Calculated properties

DFT-r2SCAN run on AgLaTe2 (#166) finished: density = 6.566 g/cm³, mean distance to the closest neighbouring atom = 3.145 Å, length of lattice vector a = 4.615 Å, unit cell dimension c = 20.65 Å, average nearest-neighbor distance at the 6-coordinate Ag site = 3.117 Å
DFT-HSE06 run on c-zirconium(IV) nitride (#220), -0.5% biaxial strain in the (110) plane finished: density = 7.208 g/cm³, mean distance to the closest neighbouring atom = 2.206 Å, shortest N nearest-neighbour distance = 2.204 Å, maximum distance from N to its first-shell neighbors = 2.627 Å, out-of-plane strain ε_⊥ for the (110) orientation = 0.352 % [experiment: unstrained Zr3N4 (cubic (c-Zr3N4), I-43d): density = 7.15 g/cm³]
DFT-r2SCAN run on BaMg2Sb2 (P-3m1) finished: density = 4.380 g/cm³, mean distance to the closest neighbouring atom = 3.026 Å, length of lattice vector a = 4.790 Å, unit cell dimension c = 8.192 Å, average nearest-neighbor distance at the 4-coordinate Sb site = 2.902 Å [experiment: density = 4.47 g/cm³ (Al2CaSi2 type, X-ray density), a = 4.768, c = 8.129 Å (polycrystal, powder X-ray diffraction)]
DFT-r2SCAN run on Cu2Si (Fm-3m) finished: density = 6.263 g/cm³, mean distance to the closest neighbouring atom = 2.373 Å, length of lattice vector a = 5.480 Å, average nearest-neighbor distance at the 8-coordinate Si site = 2.373 Å